PET-MAD-S 1.6 (machine-learned potential) gives Al2AsSb [P3m1] a V/N of 26.2 A^3/atom.
DFT (PBE) predicts that Ag3Cu3Sn2 [Pmm2] has a V/N of 17.1 A^3/atom.
GFN1-xTB (tight binding) gives W4Se7Te [P3m1] (+2% (0001) biaxial strain) a V/N of 19.5 A^3/atom.
PET-OMat-S (machine-learned potential) gives Li2CrF6 [P42/mnm] (uniaxially strained by -0.5% along [001]) a V/N of 10.8 A^3/atom. Experimentally, unstrained Li2CrF6 (P21/c) has a volume of 10.38 Å³/atom (diffraction).